Calculated properties

| compound | symmetry | system | lab value | method | remark | result |
|---|---|---|---|---|---|---|
| AuBiTe(001) surface | P213 | 3.4 Å thick layer | - | HSE06 | - | theoretical energy gap 0.79 eV |
| Ba3RuCu2O9 | P-3m1 | V_O^{0} (next to 2 Cu), supercell size: 30 atoms | - | HSE06 | - | N(E) within ~0.4 eV of E_F 0.086 states/eV per atom; electron spin polarization in an energy window around E_F 40.97 %; total spin moment m_s of the cell 5.979 μB; maximum spin magnetic moment on a single atom 1.170 μB |
| K2WCl4Br2 | I4/m | Nb_W, 1 in every 4 substituted | - | r2SCAN | - | unit cell dimension a 6.967 Å; cell length c 10.44 Å; ⟨d_NN⟩ (dopant site, 6-fold coordination) 2.461 Å; volume change per atom 0.287 % |
| ZrTiSi(100) surface | P4/nmm | 7.5 Å thick layer | - | r2SCAN | - | nearest-neighbor distance averaged over all atoms 2.653 Å; height difference between the highest and lowest nuclei in the film 5.826 Å; shortest interatomic distance 2.607 Å |
| PbCd4S3Se2 | C2/m | - | - | HSE06 | doubtful: the k-points may have missed a band edge, or a crossing of bands | theoretical largest eigenvalue gap in the neighborhood of the Fermi level 1.135 eV; theoretical occupied-unoccupied gap 1.135 eV |
| RbSbO2 | C2/c | - | - | MACE-MPA-0 (machine-learned potential) | - | mean atomic volume 22.3 Å^3/atom |
| Mg2CdZn3S6 | Cm | Cl_S (next to 2 Cd and 2 Zn), 1 in every 12 substituted | - | PET-OMat-S+D3(BJ) (machine-learned potential) | - | substitutional energy 0.73 eV |
| SrCo2Sb2(101) surface | I4/mmm | 4.0 Å thick layer | - | r2SCAN | doubtful | magnetization M 0.80 μB per atom |
| VTaO4(010) surface | P21/c | 7.0 Å thick layer | - | PBEsol | - | magnetization M 0.33 μB per atom |
| MnCo3Ga2(010) surface | Cmmm | 11.9 Å thick layer | - | r2SCAN | - | N(E) within ~0.2 eV of E_F 0.526 states/eV per atom; electron spin polarization in an energy window around E_F -1.44 %; maximum spin magnetic moment on a single atom 3.257 μB |
| Fe2PtNi(11-20) surface | R-3m | 3.9 Å thick layer | - | r2SCAN | - | N(E) within ~0.2 eV of E_F 0.748 states/eV per atom; electron spin polarization in an energy window around E_F -52.28 %; maximum spin magnetic moment on a single atom 3.226 μB |
| Ag2Se(100) surface | Pnma | 10.5 Å thick layer | - | HISS | doubtful: it includes the strain energy of another functional's geometry | specific surface energy 0.32 J/m2 |
| BaNiO3 | P63mc | Si_Ni, 1 in every 6 substituted | - | sX-LDA | - | theoretical largest eigenvalue gap in the neighborhood of the Fermi level 3.172 eV; theoretical occupied-unoccupied gap 3.172 eV |
| SrCa2Cu9 | C2/m | (100) surface, 12.6 Å film | - | optB88-vdW | doubtful: it includes the strain energy of another functional's geometry | specific surface energy 1.23 J/m2 |
| zircon-type GdVO4(100) surface | - | 10.8 Å thick layer | - | PBEsol | - | nearest-neighbor distance averaged over all atoms 1.802 Å; height difference between the highest and lowest nuclei in the film 9.685 Å; shortest interatomic distance 1.662 Å |
| BaHfV2O8 | P-3m1 | Nb_V, 1 in every 6 substituted | - | PBEsol | - | substitutional energy -0.34 eV |
| D024 TiPd3 | P63/mmc | - | TiPd3 (Pm-3m): volume 13.94 Å³/atom (diffraction) | r2SCAN | - | mean atomic volume 14.8 Å^3/atom |
| Zr5GaSn2 | I4/mcm | (101) surface, 12.2 Å film | - | r2SCAN | - | nearest-neighbor distance averaged over all atoms 2.855 Å; height difference between the highest and lowest nuclei in the film 11.07 Å; shortest interatomic distance 2.734 Å |
| Tl4ZrTe4 | C2/m | (110) surface, 12.1 Å film | - | HISS+SOC | - | valence band maximum below the vacuum level 4.91 eV |
| La5As4Bi(11-20) surface | R-3m | 4.4 Å thick layer | - | PET-OMat-S (machine-learned potential) | - | specific surface energy 0.80 J/m2 |
| BaCaNi4Ge2(11-20) surface | P-6m2 | 8.1 Å thick layer | - | HSE06 | doubtful | N(E) within ~0.2 eV of E_F 0.524 states/eV per atom |
| Lu2C3N6 | R32 | - | - | HSE06+BSE | doubtful | E_B of the lowest-lying direct exciton 0.842 eV; E_opt (first bright exciton) 4.174 eV; RI at 589 nm (incl. excitons) 2.091 |
| NbAu2 | I4/mmm | - | - | HISS | doubtful | N(E) within ~0.2 eV of E_F 0.504 states/eV per atom; ⟨v_F⟩ 7.652 10⁵ m/s |
| PtSbAs | P213 | - | - | LDA | - | mean atomic volume 19.6 Å^3/atom |